First-principles data

formula	space group	case	measured	theory	remark	result
B6As	R-3m	-	band gap = 3.47 eV	hybrid DFT (HSE06)	-	computed bandgap energy 3.40 eV
MnSnO₄	Cmmm, no. 65	-	-	r2SCAN+U	-	computed bandgap energy 1.20 eV
BaN₂	C2/c, no. 15	spin-unpolarized	BaN2 (C2/c): volume = 18.39 Å³/atom (295 K, diffraction)	DFT (r2SCAN)	-	volume per atom 18.5 Å³ per atom
GaAl2As3	Cc	-	-	DFT (r2SCAN)	-	shear modulus μ 46 GPa; elastic modulus 114 GPa
CaC₂	I4/mmm, no. 139	-	formation enthalpy = -59.8 kJ/mol (C11, 298 K)	DFT (r2SCAN)	-	E_f -0.14 eV per atom
CrB-type NbB(131) surface	-	-	NbB (Cmcm): work function = 3.58 eV (extrapolated to 0 K from linear high-temperature dependence)	DFT (r2SCAN)	-	vacuum work function 3.50 eV
EuCu₂O₄	I4₁/a, no. 88	-	-	DFT (r2SCAN)	-	net magnetic moment μ 1.00 μ_B/atom
Mn₂CoRhAs₂	Pm, no. 6	-	-	DFT (r2SCAN)	-	calculated density 8.25 g/cm³; formation energy with respect to competing phases 23 meV/atom; cohesive energy 4.13 eV per atom; density of states at the Fermi level 0.46 per eV per atom
CdZnMnTe3	Imm2	(116) surface	-	r2SCAN+rVV10	-	surface energy σ 0.44 J/m^2
LuMnPb₂	Pbam, no. 55	-	-	DFT (r2SCAN)	-	calculated density 11.16 g/cm³; formation energy with respect to competing phases 40 meV/atom; cohesive energy 3.52 eV per atom; density of states at the Fermi level 0.48 per eV per atom
FeNi₈	P3̄1m, no. 162	-	-	DFT (r2SCAN)	-	net magnetic moment μ 0.95 μ_B/atom
D019 Fe₃Ga	P6₃/mmc, no. 194	-	Fe3Ga (Fm-3m): ordered moment = 1.5 μB (for Fe, 298 K, site A)	DFT (r2SCAN)	-	largest atomic magnetic moment 2.61 μ_B; magnetization 1.76 T; magnitude of the spin polarisation P at the Fermi energy 22 %; energy of the lowest non-ferromagnetic order relative to the ferromagnetic state 61 meV per magnetic atom
Ge₂MoO₆	C2/c, no. 15	-	-	r2SCAN+U	-	volume per atom 13.2 Å³ per atom
Li₃Sc₅Se₈	R3̄m, no. 166	-	-	r2SCAN+rVV10	-	E_f -1.86 eV per atom
2H-WTe₂	-	-	-	hybrid DFT (HSE06)	-	computed minimum direct band gap 1.36 eV
BiMn₂O₂(AsO₄)	Pnma, no. 62	-	-	hybrid DFT (HSE06)	-	HSE06 band gap reduction on ferromagnetic spin alignment 0.45 eV; HSE06 band gap E_g for ferromagnetic ordering 2.67 eV
YZr₃N₄	R3̄m, no. 166	-	-	DFT (r2SCAN)	-	volume per atom 12.6 Å³ per atom
beta-KSiH₃	-	-	-	the RPA on a reaction (on r2SCAN's orbitals, with some energies from r2SCAN)	from its rivals and with the correction of another form of a product	RPA mean reaction energy for full H₂ release 0.59 eV per molecule
half-Heusler LiMgSb	F4̄3m, no. 216	-	-	r2SCAN+rVV10	-	bulk modulus 39 GPa
CuFeO3	R-3	-	-	HSEsol	-	computed bandgap energy 1.78 eV
Pd8PbH4	I4/mmm	-	-	DFT (r2SCAN)	-	net magnetic moment μ 0.00 μ_B/atom
MgP4	P21/c	(100) surface	-	DFT (r2SCAN)	-	valence band maximum below the vacuum level 4.19 eV
Bi2Au4O5	Pnna	-	-	DFT (r2SCAN)	-	bulk modulus 55 GPa
AgGaTeSe	I2₁2₁2₁, no. 24	-	-	hybrid DFT (HSE06)	-	computed minimum direct band gap 1.32 eV